AuCu3-type LuPd3: theory against experiment

Volume. Calculations give 17.44 Å³/atom with rVV10, 16.2 Å³/atom with HSEsol, 15.87 Å³/atom with HSE06+D3, 16.77 Å³/atom with HSE06, 16.79 Å³/atom with PBE0, 17.63 Å³/atom with RPBE, 16.29 Å³/atom with r²SCAN+D3, 16.22 Å³/atom with PBEsol, 16.6 Å³/atom with r²SCAN, 17.12 Å³/atom with PBE, 16.63 Å³/atom with PET-MAD (a learned potential that was trained on r²SCAN), at its own relaxed structure and not DFT's, 16.58 Å³/atom with optB86b-vdW, 15.73 Å³/atom with LDA and 16.63 Å³/atom with PET-MAD-S 1.6 (machine-learned potential). Experiment gives 16.43 Å³/atom (diffraction).

Band gap. Calculations give 0.00 eV with r²SCAN, 0.00 eV with revPBE, 0.00 eV with r²SCAN+rVV10, 0.00 eV with AM05, 0.00 eV with WC, 0.00 eV with LDA, 0.00 eV with PBEsol, 0.00 eV with SCAN, 0.00 eV with LDA+SOC, 0.00 eV with PBE, 0.00 eV with rev-vdW-DF2 and 0.00 eV with PBE+SOC. In the lab it is 0 eV (a metal, no gap).

Lattice constant a. Calculations give 4.119 Å with revPBE, 3.974 Å with LDA, 4.054 Å with rev-vdW-DF2, 4.018 Å with PBEsol, 4.056 Å with r²SCAN, 4.164 Å with BLYP, 4.029 Å with MS2, 3.989 Å with HSE06+D3, 4.117 Å with rVV10, 4.091 Å with PBE, 4.065 Å with PBE0, 4.064 Å with HSE06, 4.077 Å with optB88-vdW and 4.123 Å with BEEF-vdW. Experiment gives 4.029 Å (diffraction) and 4.036 Å (diffraction).